Calculated properties

According to r²SCAN+D3(BJ), In substituting for Ga in CuPt-ordered GaAlAs2 in R3m (1 in 7) has a theoretical max. energy gap near E_F of 1.146 eV and a theoretical gap between the highest occupied and lowest unoccupied levels of 1.146 eV.

According to r2SCAN, Zn₂SSe in Cm, #8 has an atomic volume of 21.1 A^3/atom.

According to RPBE, a (10-10) slab of wurtzite silicon carbide (8.0 Å film, hydrogen-capped) has an ionisation energy of 4.93 eV.

Experiment gives Sr2Cu6P5 (I4/mmm) a volume of 16.06 Å³/atom (293 K, diffraction). According to PBE, Sr2Cu6P5 in I4/mmm has an atomic volume of 16.1 A^3/atom.